{"formula": "AgCuPdSn", "sg": "Pm", "xc": "PET-OMat-S (machine-learned potential)", "volume [Å³ per atom]": 16.7}
{"formula": "tetragonal scheelite NaO4I", "measured": "volume 14.18 Å³/atom (diffraction)", "xc": "DFT-PBE", "volume [Å³ per atom]": 15.0}
{"formula": "Cr2O3", "sg": "R-3c", "case": "+1% biaxial strain in the (10-10) plane", "measured": "unstrained Cr2O3 (R-3c): volume 9.64 Å³/atom (298 K, diffraction)", "xc": "DFT (r2SCAN)", "volume [Å³ per atom]": 9.8}
{"formula": "P4Te3", "sg": "R-3m", "xc": "optB88-vdW", "volume [Å³ per atom]": 24.2}